| crystal | symmetry | system | theory | remark | volume per atom [Å^3/atom] | experimental value |
|---|---|---|---|---|---|---|
| Li2HgSiSTe3 | Cm | - | PBE0-1/3 | - | 27.4 | - |
| Mg3CoO4 | Cmmm | - | MACE-MPA-0 (machine-learned potential) | - | 9.8 | - |
| Sc2RuAu | Fm-3m | - | optB86b-vdW | - | 17.6 | - |
| ThOI2 | R3m | - | SevenNet-l3i5+D3(BJ) (machine-learned potential) | - | 28.3 | - |
| Mg4SnSiO8 | P3m1 | - | PBEsol | - | 11.3 | - |
| KBa2BiO5 | Immm | (010) in-plane biaxial strain of -1% | MACE-MPA-0 (machine-learned potential) | - | 19.6 | - |
| KLaZrSnO6 | I-4 | - | CHGNet 0.3.0 (machine-learned potential) | - | 14.0 | - |
| B1 cerium mononitride | - | (111) in-plane biaxial strain of +0.5% | LAK | - | 16.7 | unstrained CeN (Fm-3m): volume = 15.73 Å³/atom (diffraction) |
| VCoSi | Pnma | - | MACE-MPA-0 (machine-learned potential) | - | 12.1 | volume = 12.23 Å³/atom (293 K, diffraction) |
| carbon dioxide | R-3c | pressure: 1 GPa | HSE06+D3 | - | 13.7 | CO2 (Pa-3) at ambient pressure: volume = 14.82 Å³/atom (150 K, diffraction) |
| Mg4Pt2PdCu | R-3m | - | r2SCAN+rVV10+SOC | - | 15.2 | - |
| LaInWO6 | P312 | - | HSE06 | - | 14.3 | - |
| BaFeSO6 | P312 | - | PET-OMat-S+D3(BJ) (machine-learned potential) | - | 13.2 | - |
| Nb6AlSnC2 | Fm-3m | - | r²SCAN | - | 16.1 | - |
| Sc3GaAl4N8 | Cm | (010) in-plane biaxial strain of -1% | PBEsol | - | 11.7 | - |
| Co2Ru4Ni6Cu3 | C2/m | uniaxially strained by -1.5% along [010] | HSE06 | doubtful: the cells may be in different spin or electronic states, so their differences needn't come from the stated change | 12.2 | - |
| CoAg2Cu2 | I4/mmm | -1% biaxial strain in the (001) plane | PBEsol | - | 13.3 | - |
| ScZr2In3 | Cmmm | - | PET-MAD-S 1.6 (machine-learned potential) | - | 21.9 | - |
| RuCoNiSi6 | Imm2 | pressure: 3 GPa | MACE-MPA-0 (machine-learned potential) | - | 13.6 | - |
| RuAl2 | I4/mmm | -0.5% uniaxial strain along [001] | MACE-MPA-0 (machine-learned potential) | - | 13.8 | - |
| HfMoN2 | P-6m2 | -1.5% biaxial strain in the (10-10) plane | PET-MAD-S 1.6 (machine-learned potential) | - | 10.8 | - |
| Ru5Rh | C2/m | - | SevenNet-0 (machine-learned potential) | - | 14.0 | - |
| Ir2NiCuAl2 | P4mm | - | PBEsol | - | 12.6 | - |
| PbCO3 | R32 | - | PBEsol | - | 14.7 | PbCO3 (Pnma): volume = 13.54 Å³/atom (diffraction) |